Simulation summary

Formula & Space group & System & Method & Remark & Result & measured \\
\hline
monoclinic ordered MgSe$_{0.4}$Te$_{0.6}$ & C2/m & +1.12% [100]/[010] shear strain & GGA-PBE & - & calculated lowest direct band-gap energy E$_{dir}$ 0.896 eV & - \\
monoclinic ordered Mg$_{0.2}$Zn$_{0.8}$O & C2/m & +2.25% strain applied along the [001] axis & r2SCAN+D4 & - & calculated E$_{gap}$ 2.05 eV & Mg0.2Zn0.8O (wurtzite, P63mc): band gap = 3.58 eV (film, 300 K, UV-Vis transmittance and reflectance) \\
HfVTi2O8 & Cmm2 & - & GGA-PBEsol & doubtful: the average over energy may be far from the value at the Fermi level itself, and can even change the other way & N(E) within ~0.4 eV of E$_{F}$ 0.282 states/eV per atom & - \\
TaNbP2 & Pc & - & GGA-PBEsol & - & V/N 15.5 Å³/atom & - \\
rhombohedral TiSiC$_{2}$ & R3m & using the ZrSiC$_{2}$ cell parameters & GGA-PBEsol & - & mean distance to the closest neighbouring atom 2.013 Å; average of the 4 shortest interatomic distances from the Ti site 2.096 Å & - \\
monoclinic Mo$_{2}$ZnCdO$_{8}$ & P2 & +0.8% isotropic strain within the (100) plane & PET-OMat-S (machine-learned potential) & - & V/N 12.4 Å³/atom & - \\
MgZnO2 & R-3m & - & r²SCAN & - & m$_{e}$* 0.29 m_0 & - \\
orthorhombic Ni$_{7}$Ru$_{2}$Fe$_{2}$Mn & Pmmm & - & DFT-LDA & doubtful: it includes the strain energy of another functional's geometry & formation energy 0.09 eV per atom & - \\